When the (111) surface of BaSrPdAg (space group F-43m) is calculated with r2SCAN+rVV10, the surface formation energy is 0.7 J m-2.
When CaAs2O6 (space group No. 162) is calculated with r2SCAN+rVV10, averaged at 300 K, the average hole effective mass is 5.65 m_e.
We ran PBE-D3 on the HSiMe(NMe2)2 precursor at a process temperature of 150 °C and found that its reaction energy E_rxn on the oxide substrate is -0.68 eV and its log10 of the fractional coverage θ on the less reactive surface is -6.77.
We ran DFT (r2SCAN) on a neutral oxygen vacancy (V_O) in SrLaCu2O6 (space group No. 155) and found that its change in net magnetic moment per vacancy is 0.00 μB.
We ran HSE06 defect energies in mass action on cadmium-doped GaSe with a dopant concentration of 10^17 cm⁻³, grown at 750 °C and anion share 1 (remark: in holes, at the solubility limit) and found that its log10 doping limit (cm⁻³) is 15.64.
In the lab, BiCuTe2 (phase not stated) shows a formation enthalpy of -61.3 kJ/mol (298 K, EMF). When BiCuTe2 (space group No. 164) is calculated with r2SCAN+rVV10, the ΔHf is -0.1 eV/atom.
We ran r2SCAN+rVV10 on KBeP (space group No. 129) and found that its average volume per atom is 19 Å³/atom.
Measurements on SrCl2·2H2O (C2/c) find a volume of 13.43 Å³/atom (300 K, diffraction). We ran r2SCAN+rVV10 on SrCl2·2H2O (space group No. 15) and found that its average volume per atom is 13 Å³/atom.
When YCuS2 (space group No. 62) is calculated with r2SCAN+rVV10, the theoretical VBM–CBM gap is 1.9 eV.
When sodium-doped SnSe with a dopant concentration of 10^18.3 cm⁻³, grown at 300 °C and anion share 1 is calculated with HSE (33% exact exchange), the acceptor level above the valence band maximum is 0.00300 eV.
We ran r2SCAN+rVV10 on Ba3Si4H2(11-23) (space group No. 166) and found that its surface formation energy is 0.5 J m-2.
When grossular garnet Ca3Al2Si3O12 (gap: HSE06, wavelength: 589, thickness: 500) is calculated with r2SCAN+rVV10 with independent particles and HSE06's gap, where absorption reaches 1 per μm (remark: 0.53 eV above the gap), the photon energy at which the absorption coefficient reaches 1 μm⁻¹ is 7.66 eV.
We ran the study of a defect (r2SCAN, against HSE06's band edges) on C on N's site in Li4NCl (space group R-3m) and found that its ΔEf of the defect at midgap under optimal growth conditions for its formation is 2.36 eV.
We ran DFT (r2SCAN) on LuNi4Ga2 (space group P42/mnm) and found that its ΔHf is -0.4 eV/atom.
We ran DFT (r2SCAN) on Hf3Ru2Au4 (space group No. 139) and found that its ΔHf is -0.5 eV/atom.
When Er3Pt2(01-11) (space group No. 164) is calculated with DFT (r2SCAN), the surface formation energy is 1.1 J m-2.